Simulation summary

| Compound | Symmetry | Functional | Result | experiment |
|---|---|---|---|---|
| tetragonal Nb₅Ge₃ | - | SCAN | magnetic moment 0.00 μ_B/atom | - |
| orthorhombic InLiS₂ | - | r2SCAN+D4 | unit-cell parameter a 6.907 angstrom; b 8.056 angstrom; c-axis length 6.496 angstrom | a = 6.887, b = 8.05, c = 6.474 Å (diffraction, on the paper's own axes) |
| CsCl-type CsBr | Pm-3m | r2SCAN | formation energy per atom -2.02 eV/atom | formation enthalpy -405.8 kJ/mol, or -2.103 eV/atom (298.15 K, evaluated thermochemical data) |
| brucite MgO₂H₂ | - | BLYP | formation energy per atom -1.78 eV/atom | formation enthalpy -924.2 kJ/mol, or -1.916 eV/atom (298 K, crystalline) |